Simulation summary

wurtzite AlP, Pb substituting for Al, 1 in 18; HSE06; calculated largest gap near E_F: 1.006 eV; maximum local spin moment: 0.133 μB [measured: undoped AlP (F-43m): band gap = 2.45 eV (300 K, indirect)]
Nb2ZrCaO8 [C2, #5], neutral O vacancy defect (site 1 of 4), 24-atom cell; PBE; calculated largest gap near E_F: 2.386 eV; calculated highest occupied to lowest unoccupied eigenvalue gap: 0.597 eV
ZrHfS4 [P-3m1, #164]; HSE06; calculated largest gap near E_F: 1.476 eV; calculated highest occupied to lowest unoccupied eigenvalue gap: 1.476 eV
MgZnO2 [Pmma], under +2% of biaxial strain in the (100) plane ({0001} on the underlying hexagonal axes); PBE+D3(BJ); calculated largest gap near E_F: 1.401 eV; calculated highest occupied to lowest unoccupied eigenvalue gap: 1.401 eV [measured: Mg0.5Zn0.5O (alloy): band gap = 4.5 eV (film)]
Sn3SiO8 [Cmmm, #65], neutral H interstitial defect, 24-atom cell; PBE (remark: doubtful); calculated largest gap near E_F: 1.313 eV
InGaAsSb [R3m, #160], neutral Ga interstitial, 28-atom cell; mBJ; calculated largest gap near E_F: 0.406 eV; calculated highest occupied to lowest unoccupied eigenvalue gap: 0.000 eV
Al2O3 [R-3, #148], In substituting for Al (site 1 of 3), 1 in 16; revTPSS; calculated largest gap near E_F: 5.425 eV; calculated highest occupied to lowest unoccupied eigenvalue gap: 5.425 eV [measured: undoped Al2O3 (phase not stated): band gap = 9.0 eV (bulk)]
WMoS2Se2 [P-6m2]; LDA; calculated largest gap near E_F: 0.503 eV; calculated highest occupied to lowest unoccupied eigenvalue gap: 0.503 eV [measured: WMoS2Se2 (alloy, P63/mmc): optical gap = 1.74 eV (nanostructure, UV-Vis absorbance)]
Pb2SSe [R-3m, #166], Te substituting for Se, 1 in 7; HSE03; calculated largest gap near E_F: 0.902 eV; calculated highest occupied to lowest unoccupied eigenvalue gap: 0.902 eV [measured: undoped PbS0.5Se0.5 (alloy, Fm-3m): band gap = 0.33 eV (300 K)]
GeSi5N8 [Pm, #6]; HSE06@PBE; calculated largest gap near E_F: 5.516 eV; calculated highest occupied to lowest unoccupied eigenvalue gap: 5.516 eV
KNaBr2F8 [I422], neutral Li interstitial, 24-atom cell; HSE06@PBE (remark: doubtful); calculated largest gap near E_F: 2.448 eV
SnSi3C4 [P3m1, #156]; r2SCAN; calculated largest gap near E_F: 1.383 eV; calculated highest occupied to lowest unoccupied eigenvalue gap: 1.383 eV
MoW4S5Se5 [Cm, #8], neutral S-on-Se antisite (site 4 of 5), 30-atom cell; LDA; calculated largest gap near E_F: 0.801 eV; calculated highest occupied to lowest unoccupied eigenvalue gap: 0.801 eV
TiZrPb2O6 [Pm, #6], neutral O vacancy defect (next to 2 Zr), 30-atom cell; B3LYP (remark: doubtful); calculated largest gap near E_F: 1.859 eV
Mo2Se3Te [P-3m1], Sb substituting for Te, 1 in 6; HSE06 (remark: doubtful); calculated largest gap near E_F: 0.823 eV; total magnetization of the cell: 0.996 μB [measured: Mo2Se3Te (alloy, P63/mmc): optical gap = 1.42 eV (1 layer, photoluminescence peak)]
K2NiO2 [I4/mmm], Ca substituting for K, under -1% of biaxial strain in the (001) plane, 1 in 10; PBEsol; calculated largest gap near E_F: 0.541 eV; calculated highest occupied to lowest unoccupied eigenvalue gap: 0.000 eV